DFT results

Al2GaN3 in P-3m1, no. 164, +1.2% biaxial strain parallel to (10-10) / DFT (LDA) / calculated smallest direct gap: 3.640 eV [measured: Al2GaN3 (alloy, P63mc): band gap 4.87 eV (film, optical transmittance and reflectance)]
HfN2Zr in Pmmn, no. 59 / DFT-PBE / density of states within about 0.2 eV of the Fermi level: 0.314 states/eV per atom
ReTaTe4 in P-6m2, no. 187 / optB88-vdW / elastic constant C33: 47.19 GPa / elastic constant C44: 11.52 GPa / Poisson's ratio (Hill average): 0.286
HfN2V in Pmmm, no. 47, -2.25% biaxial strain parallel to (001) / DFT-PBE / density of states within about 0.4 eV of the Fermi level: 0.367 states/eV per atom / largest spin moment on one atom: 1.651 μB / energy relative to the unstrained cell: 22.18 meV/atom / mean in-plane stress, positive in tension: -15.56 GPa
RuSi2 in Fm-3m, no. 225 / PW91 / density of states within about 0.2 eV of the Fermi level: 0.747 states/eV per atom / mean Fermi velocity: 5.563 10⁵ m/s
LiCoP2O7 in P1 / DFT (r2SCAN) / magnetic moment: 0.00 μB/atom
Ga2Ge2O5 in P-3m1, no. 164 / GW (G0W0 from PBE) / calculated smallest direct gap: 1.432 eV
Mn3Sb in Pm-3m, no. 221 / DFT-PBEsol (remark: doubtful) / density of states within about 0.2 eV of the Fermi level: 0.387 states/eV per atom / mean Fermi velocity: 2.312 10⁵ m/s / spin polarisation near the Fermi level: -9.36 %
AsGa2P in P3m1, no. 156, -2% biaxial strain parallel to (10-10) / GFN1-xTB (tight binding) (remark: without LO-TO splitting) / highest zone-center phonon: 322 cm-1
FeB-type MnB in Pnma / DFT-PBEsol / lattice constant a: 5.365 Å / lattice constant b: 2.962 Å / lattice constant c: 4.073 Å / density: 6.747 g/cm³ / mean distance to the nearest neighbour: 1.969 Å / shortest distance from B to its first shell of neighbours: 1.798 Å [measured: a = 5.58, b = 2.98, c = 4.15 Å (room-temperature XRD, on the paper's own axes), density 6.32 g/cm³ (X-ray)]
MoN2V in P4/mmm, no. 123 / DFT (r2SCAN) (remark: doubtful) / magnetic moment: 0.16 μB/atom
GePb5C5Sn in Cm / PBE+D3 / volume: 20.6 Å³/atom
Hf3NbO8 in Amm2 / DFT (r2SCAN) / density: 9.640 g/cm³ / mean distance to the nearest neighbour: 2.040 Å / lattice constant a: 3.561 Å / lattice constant b: 7.111 Å / lattice constant c: 10.29 Å / mean distance from the Nb site to its 4 nearest neighbours: 2.029 Å
MoN2Ru in Pnnm, no. 58 / WC / density of states within about 0.2 eV of the Fermi level: 0.773 states/eV per atom
O3PbSn in Amm2, no. 38 / GW (G0W0 from PBE) / calculated smallest direct gap: 3.016 eV [measured: O3PbSn (Fd-3m): band gap 2.8 eV (powder, UV-vis diffuse reflectance)]
Mg3N2O8 in P2_1/c, no. 14 / PBE+D3 / electron effective mass: 0.50 m_e
B31 NiSi, +1% strain applied along the [001] axis / DFT-PBE / longest distance from Ni to its first shell of neighbours: 2.726 Å / mean transverse strain: -0.315 %
C2SiSn in P-4m2, no. 115, +1% biaxial strain parallel to (100) / GW (G0W0 from PBE) / calculated band gap: 1.58 eV
Ge2S3Se5Sn2, atomically thin sheet / GLLB-SC / electron effective mass: 0.38 m_e
Ge2HfO8Zr in Pmm2, no. 25, pressure: 4 GPa / DFT (LDA) / calculated band gap: 1.02 eV
Mg2O6TiZr in P4/mmm, no. 123 / DFT-PBE (remark: doubtful) / hole mass (harmonic mean over directions): 1.659 m_e
Ag2AlCu2 in R3m, no. 160, +1.2% strain applied along the [0001] axis / PET-MAD-S 1.6 (machine-learned potential) / energy relative to the unstrained cell: 0.864 meV/atom / uniaxial stress, positive in tension: 1.633 GPa
rock-salt BrNa in Fm-3m, no. 225, -0.75% biaxial strain parallel to (111) / DFT-PBE / lattice constant a: 6.005 Å / density: 3.157 g/cm³ / mean distance to the nearest neighbour: 3.002 Å / shortest distance from Na to its first shell of neighbours: 3.002 Å / longest distance from Na to its first shell of neighbours: 3.002 Å / strain normal to the (111) plane: 0.619 % [measured: unstrained BrNa (NaCl structure, Fm-3m): density 3.2 g/cm³; unstrained BrNa (cubic, Fm-3m): a = 5.96 Å (single crystal)]
MoSiC2 in P63mc / DFT-PBE / density of states within about 0.2 eV of the Fermi level: 0.347 states/eV per atom